TeOBr2Cl2 (space group P1, no. 1) by optB86b-vdW -> volume 28.3 Å³/atom
titanium azide trichloride (Ti(N3)Cl3) (space group P-1, no. 2) by r²SCAN+rVV10 -> magnetic moment 0.00 μB/atom
NbSCl (space group R3m), gap: HSE06, wavelength: 589, thickness: 500 by r²SCAN with independent particles and HSE06's gap, at long wavelengths -> long-wave refractive index by independent particles 3.20, long-wave birefringence by independent particles 0.206
iron(III) fluoride (FeF3) (space group P2_1, no. 4) by r²SCAN+U -> density 3.82 g/cm³, energy above competing phases 40 meV/atom [observed: FeF3 (hexagonal): density 3.52 g/cm³]
AgLi2P (space group P6_3/mmc, no. 194) by r²SCAN+rVV10 -> magnetic moment 0.00 μB/atom
thallium gallium telluride (TlGaTe2) (space group I4/mcm, no. 140) by G0W0@r²SCAN (with r²SCAN's spin-orbit coupling added) -> calculated least direct gap by G0W0 with spin-orbit coupling 1.06 eV, calculated excess of the least direct gap over the band gap by G0W0 with spin-orbit coupling 0.00 eV
sodium manganese dioxide (NaMnO2) (space group Pnma, no. 62) by r²SCAN+U+rVV10 -> largest atomic moment 3.29 μB, magnetisation 0.00 T, lead of parallel spins over the best other order -46.5 meV per magnetic atom [observed: NaMnO2 (C2/m): ordered moment 2.92 μB (for Mn)]
Fe2GdSi2 (space group I4/mmm, no. 139) by r2SCAN -> volume 15.8 Å³/atom
bismuth telluroiodide (BiTeI) (space group P3m1, no. 156) by vdW-DF-cx -> formation energy -0.34 eV/atom [observed: formation enthalpy -82.58 kJ/mol (298 K, EMF data of Aliev and Babanly 2008)]
Cd2As3I (space group C2/c) by r²SCAN+D4 -> magnetic moment 0.00 μB/atom
TlPd2Rb (space group R-3m, no. 166) by r2SCAN -> density 7.12 g/cm³, cohesive energy 2.95 eV/atom, states at Fermi level 0.38 per eV per atom
PtNa2 (space group P6/mmm, no. 191) by PBE -> magnetic moment 0.00 μB/atom
Co9O8Cl2 (space group P-4m2, no. 115) by r2SCAN -> volume 13.1 Å³/atom
matlockite-type bismuth oxychloride by HSE06 -> formation energy -1.23 eV/atom [observed: formation enthalpy -366.9 kJ/mol (tetragonal, 298 K)]
Rb2OsTaO6 (space group Fm-3m) by a learned potential, which relaxed it where DFT didn't -> volume, as a learned potential alone relaxes it 12.53 Å³ per atom, formation energy, as a learned potential alone relaxes it -2.057 eV per atom, energy above rivals, as a learned potential alone relaxes it 34 meV per atom
InI2Br (space group C2/m, no. 12) by r²SCAN+rVV10 -> density 4.37 g/cm³, energy above competing phases 73 meV/atom, cohesive energy 2.40 eV/atom